formula & symmetry & system & measured & functional & result \\
\hline
orthorhombic ordered NiGe$_{0.5}$Si$_{0.5}$ & Pmn2$_{1}$, no. 31 & - & - & optB88-vdW & density of states within about 0.2 eV of the Fermi level 0.308 states/eV per atom \\
cubic BaZrO3 & Pm-3m & +0.8% uniaxial strain along [111] & unstrained BaZrO3 (cubic perovskite, Pm-3m): smallest direct gap = 4.86 eV (UV-visible transmittance) & DFT-LDA & theoretical smallest direct gap 3.263 eV \\